At the PBE level, a neutral Pd monovacancy in a sheet of PtPdS4 (36-atom supercell, elemental reference states) shows a formation energy of 3.02 eV.

According to r2SCAN, Hf2Ti3CN4 (space group R-3m) has a lattice constant a of 3.112 Å and a lattice constant c of 37.67 Å.

At the rSCAN level, a neutral Ge vacancy (site 1 of 2) in SnGeSiN4 (space group Pm) (28-atom cell, from the pure elements) (remark: doubtful: it includes the strain energy of another functional's geometry) shows a formation energy of 8.83 eV.

At the r2SCAN level, the (111) facet of AuCu3-type YSn3 (space group Pm-3m) (8.0 Å thin film) (remark: doubtful) shows a density of states within about 0.2 eV of the Fermi level of 0.424 states/eV per atom.

According to PET-OMat-S (machine-learned potential), FeTeS (space group Pmn2_1) (remark: without LO-TO splitting) has a highest zone-center phonon frequency of 328 cm-1.

At the r2SCAN+D3(BJ) level, a neutral Sn monovacancy in TaSnS4 (space group P-3m1) (24 atoms/cell) shows a density of states within about 0.4 eV of the Fermi level of 0.630 states/eV per atom.

Measurements on Zr0.5Ti0.5O2 (alloy, Pbcn) find a band gap of 3.65 eV (diffuse reflectance at room temperature). At the BLYP level, ordered Zr0.5Ti0.5O2 (space group P2/c) shows a calculated band gap of 2.66 eV.

At the revTPSS level, Ge7C (space group P3m1) shows a density of states within about 0.4 eV of the Fermi level of 0.134 states/eV per atom.